crystal & space group & case & method & remark & result & experiment \\
\hline
magnesium hafnate (MgHfO$_3$) & R$\bar{3}$, rhombohedral & - & DFT-LDA & - & theoretical maximum gap around the Fermi energy 4.910 eV; theoretical HOMO-LUMO energy gap ΔE$_{HL}$ 4.910 eV & - \\
mullite-type Bi$_2$Al$_4$O$_9$ & - & - & DD-PBE0 & - & theoretical maximum gap around the Fermi energy 4.962 eV; theoretical HOMO-LUMO energy gap ΔE$_{HL}$ 4.962 eV & - \\
WMo3S2Te6 & Cm & - & SCAN+rVV10 & - & theoretical maximum gap around the Fermi energy 0.644 eV; theoretical HOMO-LUMO energy gap ΔE$_{HL}$ 0.644 eV & - \\
In3GaAs4 & P3m1 & neutral In vacancy (site 2 of 3), 32-atom cell & HSE06 hybrid DFT & - & theoretical maximum gap around the Fermi energy 0.263 eV; theoretical HOMO-LUMO energy gap ΔE$_{HL}$ 0.000 eV & undoped In0.75Ga0.25As (alloy, F-43m): band gap 0.57 eV (12 K, band-to-band photoluminescence peak) \\
CsAuS & Cmcm, orthorhombic & P$_{S}$ defect, 1 in 8 & HSE06 hybrid DFT & - & theoretical maximum gap around the Fermi energy 1.369 eV; theoretical HOMO-LUMO energy gap ΔE$_{HL}$ 1.369 eV; M$_{tot}$ per cell 1 μ_B; largest local magnetic moment (spin contribution) 0.379 μ_B & - \\
LaTiNO$_2$ & I2$_1$2$_1$2$_1$, orthorhombic & - & HSE06 hybrid DFT & - & theoretical maximum gap around the Fermi energy 2.319 eV; theoretical HOMO-LUMO energy gap ΔE$_{HL}$ 2.319 eV & - \\
monoclinic indium orthovanadate & C2/m, monoclinic & Nb$_{In}$ defect (site 2 of 2), 1 in 4 & r2SCAN meta-GGA & - & theoretical maximum gap around the Fermi energy 2.418 eV; theoretical HOMO-LUMO energy gap ΔE$_{HL}$ 0.303 eV & - \\
ditin trisulfide (Sn$_2$S$_3$) & - & Va$_{Sn}$[0] defect (6-fold site) in a sheet, 30-atom cell & HSE06 hybrid DFT & - & theoretical maximum gap around the Fermi energy 2.118 eV; theoretical HOMO-LUMO energy gap ΔE$_{HL}$ 2.118 eV & - \\
Ni$_2$Mo$_3$O$_8$ & P6$_3$mc, hexagonal & Si$_{O}$ defect (next to 2 Mo and 2 Ni), 1 in 16 & HSE03 & doubtful & theoretical maximum gap around the Fermi energy 1.328 eV; theoretical HOMO-LUMO energy gap ΔE$_{HL}$ 1.328 eV; M$_{tot}$ per cell 6 μ_B; largest local magnetic moment (spin contribution) 1.745 μ_B & undoped Ni2Mo3O8 (polar hexagonal A2Mo3O8 (kamiokite type), P63mc): band gap 1.7 eV (single crystal, optical transmittance) \\
BaWN$_3$ & P1, triclinic & - & DFT (PBEsol) & - & theoretical maximum gap around the Fermi energy 0.828 eV; theoretical HOMO-LUMO energy gap ΔE$_{HL}$ 0.828 eV & - \\
La$_3$CuSnS$_7$ & P6$_3$, hexagonal & - & DD-RSH-CAM & - & theoretical maximum gap around the Fermi energy 3.362 eV; theoretical HOMO-LUMO energy gap ΔE$_{HL}$ 3.362 eV & - \\
B8 magnesium telluride & - & Y$_{Mg}$ defect, 1 in 18 & HSE06+SOC & doubtful: the k-mesh, or the interpolation on it, may be too coarse & theoretical maximum gap around the Fermi energy 0.971 eV & undoped MgTe (zincblende, F-43m): band gap 3.4 eV (direct, low temperature) \\
K2LiAlH6 & Fm-3m & Na substituting for K, 1 in 8 & r2SCAN0 & - & theoretical maximum gap around the Fermi energy 4.670 eV; theoretical HOMO-LUMO energy gap ΔE$_{HL}$ 4.670 eV & - \\
Be$_2$SSe & P$\bar{4}$m2, tetragonal & - & HSE12 & - & theoretical maximum gap around the Fermi energy 3.717 eV; theoretical HOMO-LUMO energy gap ΔE$_{HL}$ 3.717 eV & - \\
NaBaGaF$_6$ & P312, trigonal & Pb$_{Na}$ defect, 1 in 6 & evGW0@r2SCAN & - & theoretical maximum gap around the Fermi energy 4.724 eV; theoretical HOMO-LUMO energy gap ΔE$_{HL}$ 3.870 eV & - \\
KTlTe2 & I4/mcm & - & HSE06 hybrid DFT & - & theoretical maximum gap around the Fermi energy 0.849 eV; theoretical HOMO-LUMO energy gap ΔE$_{HL}$ 0.849 eV & - \\